Compound	Space group	System	Theory	Remark	Result	measured
CdZnTe2	P3m1	-	bond-order (force field)	without LO-TO splitting	highest Γ-point phonon frequency 225 1/cm	-
CdZnSe2	R3m	-	Stillinger-Weber (force field)	-	second-order elastic constant C44 24.53 GPa; Poisson's ratio (Voigt–Reuss–Hill average) 0.286; polycrystalline longitudinal elastic wave velocity v_l 4.248 km/s; polycrystalline shear wave velocity 2.325 km/s; Debye temperature (elastic) 263.7 K	-
Ba2ZrPbO6	Fm-3m	-1% biaxial strain in the (111) plane	DFT (PBEsol)	-	minimum optical phonon frequency ω_min at the Γ point (imaginary modes negative) -109.2 1/cm; average high-frequency dielectric constant 5.157; n_avg (long-wavelength limit, mean over directions) 2.271; double refraction (n_e − n_o) 0.014	-
lead iron tantalate	P4/mmm	biaxially strained by -2% in the (100) plane	DFT (PBE)	-	magnetization M 0.40 μ_B/atom	-
AgSi2	I4/mcm	-	PET-OMat-S (machine-learned potential)	-	E_f 0.52 eV atom⁻¹	-
SnSi5C6	P3m1	under uniaxial strain of -3% in the [1-100] direction	GFN1-xTB (tight binding)	-	atomic volume 11.4 A^3/atom	-
CoCu2	C2/m	-	EAM (force field)	-	Hill shear modulus 57.87 GPa; polycrystalline Young's modulus (Hill) 150.7 GPa	-
alpha-GeTe	R3m	+2.4% uniaxial strain along [0001]	HSE06@PBE	doubtful: the step to a band edge, which was taken from another method's bands, may not hold here	calculated E_g^dir 0.888 eV	-
Cd2SnSiO6	R3	biaxially strained by -2.4% in the (10-10) plane	HSE06@PBE	-	calculated E_g^dir 3.452 eV	-
Li2TaNbO6	R3	biaxially strained by -1.5% in the (0001) plane	HSE06@PBE	-	calculated band-gap energy 5.47 eV	-
SrMnSbF	P4/nmm	biaxially strained by +0.75% in the (001) plane	PET-OMat-S (machine-learned potential)	doubtful: it relaxed to a cell whose proportions differ from the given one's by over 8%	atomic volume 24.1 A^3/atom	-
melilite-type Ba2MgGe2O7	-	-	DFT (PBEsol)	-	electron band mass 0.40 mₑ	-
Pd4GeGa	P-6m2	-	vdW-DF-C09	doubtful: it includes the strain energy of another functional's geometry	E_f -0.50 eV atom⁻¹	-
GeTiO3	-	isolated sheet	PBEsol+U	doubtful	hole effective mass (harmonic mean over directions) 1.096 mₑ	-
silica	Ima2	biaxially strained by +2.25% in the (100) plane	DFT (r2SCAN)	-	calculated E_g^dir 6.516 eV	unstrained SiO2 (P42/mnm): optical gap = 8.75 eV (single crystal, 290 K, optical absorption threshold)
CsK3Cl4	Pm-3m	+1.6% (001) biaxial strain, out-of-plane dimension fixed	WC	-	calculated band-gap energy 4.52 eV	-
InGaAl4N6	Cm	biaxially strained by +1.6% in the (100) plane	DFT (PBEsol)	-	E_strained − E_unstrained 5.894 meV atom⁻¹; direction-averaged in-plane stress σ_ip (positive for tension) 5.231 GPa	-
HZO	P-4m2	+2% uniaxial deformation along [100], cell otherwise fixed	DFT (PBE)	-	electron band mass 0.86 mₑ	-
CaMg2Sb2	P-3m1	+1.2% biaxial strain in the (10-10) plane	DFT (LDA)	-	calculated band-gap energy 0.75 eV	-
Fe3Mn5Pt8	Amm2	-	PET-OMat-S (machine-learned potential)	not the ground state	E_f -0.31 eV atom⁻¹	-
HgMnHfF7	Cmcm	-	DFT (r2SCAN)	-	magnetization M 0.50 μ_B/atom	-
CSi2	C2/m	-0.8% biaxial strain in the (100) plane	DFT (PBE)	-	total DOS at the Fermi energy 0.206 states/eV per atom; E_strained − E_unstrained 1.424 meV atom⁻¹; direction-averaged in-plane stress σ_ip (positive for tension) -2.081 GPa	-
PZT 50/50	Pmm2	biaxially strained by +2% in the (010) plane	DFT (LDA)	-	atomic volume 13.5 A^3/atom	-
sulfur	P3121	-	DFT (PBEsol)	-	minimum optical phonon frequency ω_min at the Γ point (imaginary modes negative) 110.6 1/cm	-